- ScB7N8 (#44): MACE-MPA-0 (machine-learned potential) (remark: doubtful: it includes the strain energy of another functional's geometry) energy of formation -0.80 eV/atom
- Mg3AlGaO6 (R3m): PBE (remark: doubtful: it includes the strain energy of another functional's geometry) energy of formation -2.53 eV/atom
- Y3ReO8 (Cmcm): PBE energy of formation -2.83 eV/atom
- Ni2Cu2InGa (#187): MACE-MPA-0 (machine-learned potential) energy of formation -0.06 eV/atom
- ordered Ge0.5Si0.5O2 (#9): MACE-MPA-0+D3(BJ) (machine-learned potential) energy of formation -2.37 eV/atom
- B2 LiHg: PBE+D3 energy of formation -0.41 eV/atom; vs measured: formation enthalpy = -20.8 kcal/mol
- Cd2Sn2AsP3 (#8): PBE energy of formation -0.10 eV/atom
- SnSiGe2 (P3m1): optB88-vdW (remark: doubtful: it includes the strain energy of another functional's geometry) energy of formation 0.13 eV/atom
- HfTaSi8C10 (#8): PBE energy of formation -0.10 eV/atom
- PtNi3Si4 (#26): PBEsol (remark: doubtful: it includes the strain energy of another functional's geometry) energy of formation -0.59 eV/atom
- CaHg2As2 (#139): PBEsol energy of formation -0.30 eV/atom
- Mg2ZrTiO6 (#123): PBEsol energy of formation -2.58 eV/atom
- CaNaO2 (#123): SevenNet-0 (machine-learned potential) energy of formation -1.87 eV/atom
- CaCuZrO4 (#107): PBEsol energy of formation -2.47 eV/atom
- Sr2HfSnO6 (#123): PBEsol energy of formation -2.91 eV/atom
- NbWS2Te2 (P3m1): r2SCAN (remark: doubtful: it includes the strain energy of another functional's geometry) energy of formation -0.60 eV/atom
- MnAuSi (Cm): PBE energy of formation -0.02 eV/atom
- ScCu2InO4 (#164): PBE energy of formation -1.72 eV/atom
- Fe2SnGe (P-6m2): PBE (remark: doubtful: it includes the strain energy of another functional's geometry) energy of formation -0.01 eV/atom
- ordered Si0.5Ge2.5Sb4 (#6): PBE energy of formation 0.24 eV/atom
- K2WCl6 (#225): PBE energy of formation -1.34 eV/atom; vs measured: formation enthalpy = -1380 kJ/mol, or -1.589 eV/atom (single crystal, 298 K)
- ZrPtGe (#216): SCAN energy of formation -1.32 eV/atom
- stannite-type Cu2FeSnSe4: r²SCAN+rVV10 (remark: doubtful: it includes the strain energy of another functional's geometry) energy of formation -0.34 eV/atom; vs measured: formation enthalpy = -0.329 eV/atom (298.15 K, calorimetry of direct synthesis from the elements)
- SbTaO4 (Cmmm): SevenNet-l3i5 (machine-learned potential) energy of formation -2.05 eV/atom
- AgGaSTe (#160): PET-MAD-S 1.6+D3(BJ) (machine-learned potential) energy of formation -0.42 eV/atom
- TiReSe4 (#187): SevenNet-l3i5 (machine-learned potential) (remark: doubtful: it includes the strain energy of another functional's geometry) energy of formation -0.54 eV/atom
- Sn4PbGeSe6 (#12): LDA energy of formation -0.41 eV/atom
- Li2CO3 (#12): PBE energy of formation -1.83 eV/atom; vs measured: Li2CO3 (C2/c): formation enthalpy = -1215.9 kJ/mol (298 K)
- ordered Mg0.5Zn0.5O (#8), 50% unlike-species pairs, Cm ordering: PBE+D3(BJ) (remark: doubtful: it includes the strain energy of another functional's geometry) energy of formation -2.07 eV/atom
- Sc2In2GaN5 (#160): MACE-MPA-0 (machine-learned potential) energy of formation -0.64 eV/atom
- Re2Ag (#65): PBEsol (remark: doubtful: it includes the strain energy of another functional's geometry) energy of formation 0.61 eV/atom
- GaBP2 (R3m): PBEsol (remark: doubtful: it includes the strain energy of another functional's geometry) energy of formation -0.13 eV/atom